DFT results

## In2Ga5P7 (Cm)
HSE06 hybrid DFT results
calculated largest eigenvalue gap in the neighborhood of the Fermi level: 2.173 eV
calculated HOMO-LUMO gap: 2.173 eV

## SrY₂O₄ (Cmcm, no. 63)
r2SCANh results
calculated largest eigenvalue gap in the neighborhood of the Fermi level: 4.522 eV
calculated HOMO-LUMO gap: 4.522 eV
experiment: SrY2O4 (Pnma): band gap = 6.1 eV (vacuum-ultraviolet reflectance)

## In₂TiO₅ (Cmcm, no. 63), neutral missing In atom, 48-atom host supercell
r2SCAN meta-GGA results
remark: doubtful
calculated largest eigenvalue gap in the neighborhood of the Fermi level: 2.102 eV

## Ga4NAs2Sb (I-42m)
HSE06 hybrid DFT results
calculated largest eigenvalue gap in the neighborhood of the Fermi level: 1.017 eV
calculated HOMO-LUMO gap: 1.017 eV

## ordered ZnS₀.₁Te₀.₉ (Cm, no. 8)
HSE06 hybrid DFT results
calculated largest eigenvalue gap in the neighborhood of the Fermi level: 1.723 eV
calculated HOMO-LUMO gap: 1.723 eV

## SiO2 (P1)
DD-PBE0 results
calculated largest eigenvalue gap in the neighborhood of the Fermi level: 10.98 eV
calculated HOMO-LUMO gap: 10.98 eV
experiment: SiO2 (amorphous, fused silica): band gap = 9.0 eV (298 K)

## 4H-GaSe, Cd atom occupying a Ga lattice site (site 2 of 4), 4.17% Cd substitution
HSE06+D3(BJ) results
calculated largest eigenvalue gap in the neighborhood of the Fermi level: 1.178 eV
calculated HOMO-LUMO gap: 0.000 eV
experiment: GaSe (P63mc): band gap = 2.3 eV (film, 3 layers, 77 K, scanning tunnelling spectroscopy)

## 2H-WSe₂
HSE06 hybrid DFT results
calculated largest eigenvalue gap in the neighborhood of the Fermi level: 1.493 eV
calculated HOMO-LUMO gap: 1.493 eV
experiment: band gap = 1.16 eV (single crystal, indirect, photocurrent spectroscopy)